Computed values

## monoclinic ordered In0.2Al0.8P in Cm
HSE06 results
average volume per atom: 21.4 Å³/atom

## tetragonal Rb2MgSiS4 in I-42m
PET-OMAD-S (machine-learned potential) results
VRH shear modulus G: 15.12 GPa
E_Hill: 38.37 GPa
elastic stiffness constant C11: 51.14 GPa
elastic stiffness constant C12: 11.91 GPa
elastic stiffness constant C13: 8.47 GPa
elastic stiffness constant C33: 97.77 GPa

## orthorhombic TiNb2Co6Ga3 in Immm
MACE-MPA-0 (machine-learned potential) results
average volume per atom: 12.8 Å³/atom

## tetragonal CsBe4P3 in P4/mmm, +2% [100] uniaxial strain
r2SCAN results
remark: without LO-TO splitting
maximum zone-center phonon frequency (no LO-TO splitting): 608 cm-1

## tetragonal Ir3Ga2Al in P4/mmm
PET-OMAD-S (machine-learned potential) results
remark: without LO-TO splitting
maximum zone-center phonon frequency (no LO-TO splitting): 356 cm-1

## tetragonal ordered Cd0.25Mg0.75O in P-4m2
MACE-MPA-0 (machine-learned potential) results
lowest optical phonon frequency at Γ (imaginary shown as negative): 85.33 cm-1

## Cd6HgSe3Te4 in R3m
HSEsol results
theoretical energy band gap: 0.70 eV

## rhombohedral Cs2SeN2 in R-3m
LDA results
average volume per atom: 27.4 Å³/atom

## InGaN2 in P3m1
PBEsol results
average volume per atom: 13.4 Å³/atom

## Sr2TiSnO6 in I4/m
r2SCAN results
length of lattice vector a: 5.598 Å
lattice constant c: 8.026 Å
theoretical density: 5.781 g/cm³
average nearest-neighbor distance: 2.099 Å

## tetragonal PdPtAgGa in I4/mmm
LDA results
remark: doubtful: it includes the strain energy of another functional's geometry
energy of mixing ΔE_mix (reference states: Pt2AgGa and Pd2AgGa, both in space group P4/mmm): -12.69 meV/atom

## hexagonal Mn2Ge in P63/mmc
PBEsol+SOC results
DOS within ~0.2 eV of EF: 0.918 states/eV per atom
highest spin magnetic moment among all atomic sites: 2.699 μB
maximum absolute local orbital moment: 0.021 μB

## 1T-HfSe2 in P-3m1, under +1.5% shear between [1-100] and [0001]
LDA results
energy relative to the unstrained structure: 0.261 meV/atom
shear stress τ: 0.244 GPa

## triclinic In4AlGaN4Sb2 in P1
PBEsol results
lowest optical phonon frequency at Γ (imaginary shown as negative): 46.23 cm-1

## tetragonal ordered Zr0.25Ti0.75Zn in P4mm
HSE06 results
remark: doubtful: it includes the strain energy of another functional's geometry
formation energy per atom: -0.13 eV per atom

## monoclinic AgHg2ScSe3S in Cm
HSE06 results
theoretical energy band gap: 1.52 eV

## trigonal InSiCN in P3m1
PBEsol results
theoretical energy band gap: 1.55 eV

## BeCd5Te6 in R3
r2SCAN results
harmonic mean of the directional hole effective masses: 0.293 mₑ

## AgGaTe2 in I-42d, -1.5% biaxial strain in the (110) plane
PET-OMat-S (machine-learned potential) results
remark: without LO-TO splitting
maximum zone-center phonon frequency (no LO-TO splitting): 196 cm-1

## Ta8AlGaGe2 in P422
LDA results
DOS within ~0.4 eV of EF: 0.613 states/eV per atom

## hexagonal ScZr3 in P-6m2, lattice parameters set to YZr3 values
HISS+SOC results
theoretical energy band gap: 0.00 eV

## monoclinic Mg6Ga3Si2Ge in C2, -0.8% biaxial strain parallel to (001)
r2SCAN results
lowest optical phonon frequency at Γ (imaginary shown as negative): 84.34 cm-1

## monoclinic SrTeF6 in C2/m
AM05 results
theoretical energy band gap: 4.44 eV

## B3 ZnO, +1.6% biaxial strain parallel to (110)
HSE06 results
theoretical minimum direct energy gap: 2.127 eV
experimental value: unstrained ZnO (zinc blende, F-43m): band gap 3.27 eV

## tetragonal W2Al in I4/mmm
MACE-MPA-0 (machine-learned potential) results
remark: without LO-TO splitting
maximum zone-center phonon frequency (no LO-TO splitting): 312 cm-1

## beta-V2O5, -1.2% biaxial strain parallel to (001)
PET-OMAD-S+D3(BJ) (machine-learned potential) results
remark: without LO-TO splitting
maximum zone-center phonon frequency (no LO-TO splitting): 1081 cm-1
experimental value: unstrained V2O5 (P21/m): highest zone-centre phonon 1017 cm⁻¹ (powder, Raman spectroscopy)

## orthorhombic Be2Cd2SeTe3 in Amm2
PET-OMat-S (machine-learned potential) results
VRH shear modulus G: 22.12 GPa
E_Hill: 57.27 GPa
Hill-averaged Poisson ratio: 0.295
polycrystalline longitudinal sound velocity: 3.775 km/s
aggregate shear-wave velocity VS: 2.037 km/s
elastic-constant Debye temperature TD: 224.4 K

## orthorhombic Ta5Ge in Cmmm
HSE06 results
DOS within ~0.2 eV of EF: 0.468 states/eV per atom

## tetragonal CuGa3P2Te2 in P-4m2
PET-OMat-S+D3(BJ) (machine-learned potential) results
average volume per atom: 23.3 Å³/atom

## Rb2ZrCl4Br2 in I4/m
PBEsol results
average volume per atom: 30.8 Å³/atom

## cubic Rb3SeO4H in P-43m
SG4 results
elastic stiffness constant C44: 13.00 GPa
Hill-averaged Poisson ratio: 0.262
polycrystalline longitudinal sound velocity: 3.323 km/s
aggregate shear-wave velocity VS: 1.888 km/s
elastic-constant Debye temperature TD: 222.3 K

## trigonal Sr2CoZnO2Se2 in P3m1, uniaxial strain ∥ [11-20]: -1.5%, transverse dimensions constant
r2SCAN results
remark: not the ground state
net spin moment: 0.38 Bohr magnetons per atom